Within HSE06+D3(BJ), SnS<sub>2</sub> (R-3m, rhombohedral) (external pressure of 2 GPa) is found to have a calculated energy band gap of 2.07 eV. Experimentally, SnS2 (P-3m1) has a band gap of 2.22 eV (single crystal, n-type, grown by chlorine vapor transport). Ga<sub>6</sub>NP<sub>4</sub>As (P3m1, trigonal) was studied in MACE-MPA-0 (machine-learned potential), where its E<sub>f</sub> equals -0.30 eV atom⁻¹. HgMoO<sub>4</sub> (P2/c, monoclinic) was studied in HSE06, where its E<sub>f</sub> equals -1.40 eV atom⁻¹. Within r2SCAN, ZnIn4P4Se (R3m) is found to have a calculated E<sub>g</sub>^dir of 0.982 eV. Within HSE06, Ge<sub>2</sub>N<sub>2</sub>O (Cmc2<sub>1</sub>, orthorhombic) ([100], [010] shear strain component = +1.12%) is found to have a calculated E<sub>g</sub>^dir of 4.605 eV, a ΔE vs. the undeformed cell of 0.276 meV per atom and a τ of 0.563 GPa. tetragonal MoFeSr$_{2}$O$_{6}$ (P4/mmm) (P4/mmm order with 33% unlike pairs) was studied in r2SCAN, where its cell volume per atom equals 12.3 Å3/atom. As measured, MoFeSr2O6 (I4/mmm) has a volume of 12.28 Å³/atom (diffraction). Ge<sub>2</sub>H<sub>12</sub>B<sub>2</sub>N<sub>2</sub> (P2<sub>1</sub>/c, monoclinic) was studied in vdW-DF3-opt1 (remark: doubtful: it includes the strain energy of another functional's geometry), where its E<sub>f</sub> equals -0.18 eV atom⁻¹. Within optB88-vdW, Au<sub>2</sub>Ag<sub>2</sub>Ga (P4/mbm, tetragonal) (uniaxially strained by -3% along [110], zero transverse strain) is found to have a density of states within about 0.2 eV of the Fermi energy of 0.307 states/eV per atom. Mn2NiO8 (P-3) (spins parallel) was studied in LDA+U (remark: doubtful: the cell isn't fully relaxed), where its highest spin magnetic moment among all atomic sites equals 1.530 Bohr magnetons. Within HSE06, CdAuF5 (P-1) is found to have a calculated energy band gap of 4.19 eV. Hf3Co2Pd2Si5 (Pmm2) was studied in MACE-MPA-0 (machine-learned potential), where its E<sub>f</sub> equals -0.61 eV atom⁻¹. RuCo<sub>2</sub>Si<sub>4</sub> (R-3m, rhombohedral) was studied in RPA@r2SCAN, where its E<sub>f</sub> equals -0.21 eV atom⁻¹. Within rVV10, C<sub>48</sub>H<sub>20</sub>I<sub>4</sub> (P-1, triclinic) (remark: without LO-TO splitting) is found to have a highest-frequency Γ mode without LO–TO splitting of 3166 cm-1. Within GLLB-SC, MgCdZn<sub>4</sub>Se<sub>6</sub> (P3m1, trigonal) is found to have a reciprocal of the direction-averaged inverse hole effective mass of 0.441 m₀. Within HSE06, CaLaAlSn (Amm2, orthorhombic) is found to have an E<sub>f</sub> of -0.63 eV atom⁻¹. Within PBEsol, ZrNi2Si5 (I4/mmm) is found to have a cell volume per atom of 13.5 Å3/atom.